When orthorhombic IrPtSi₂ (Pmn2₁, no. 31) (-0.5% [100] uniaxial strain) is calculated with DFT (r2SCAN), the mean atomic volume is 14.6 Å3/atom.
When CuAl (C2/m) is measured, the volume is 14.03 Å³/atom (diffraction). When hexagonal CuAl (P6̄m2, no. 187) is calculated with DFT-PBE, the mean atomic volume is 13.7 Å3/atom.
We ran DFT-PBE on Ti3Hf2C2N3 (I4/mmm) (+1.6% biaxial strain in the (001) plane) and found that its mean atomic volume is 11.2 Å3/atom.
We ran vdW-DF on orthorhombic Cd₅S₃SeTe (Imm2, no. 44) (under an applied pressure of 8 GPa) and found that its mean atomic volume is 26.1 Å3/atom.
Experiment gives unstrained ZrMo2O8 (C2/c) a volume of 13.00 Å³/atom (diffraction). When trigonal ZrMo₂O₈ (P3̄m1, no. 164) ((0001) plane strained biaxially by -0.75%) is calculated with PBE+D3(BJ), the mean atomic volume is 16.2 Å3/atom.
When TiO2 (P42/mnm) is measured, the volume is 10.40 Å³/atom (diffraction). When rutile TiO₂ is calculated with DFT-PBEsol, the mean atomic volume is 10.4 Å3/atom.
We ran DFT (LDA) on rhombohedral K₅CuSb₂ (R3̄m, no. 166) ((0001) plane strained biaxially by -1.2%) and found that its mean atomic volume is 32.0 Å3/atom.
Experimentally, FeNbO4 (P2/c) has a volume of 10.82 Å³/atom (diffraction). We ran DFT-PBEsol on orthorhombic FeNbO₄ (Cmmm, no. 65) and found that its mean atomic volume is 10.9 Å3/atom.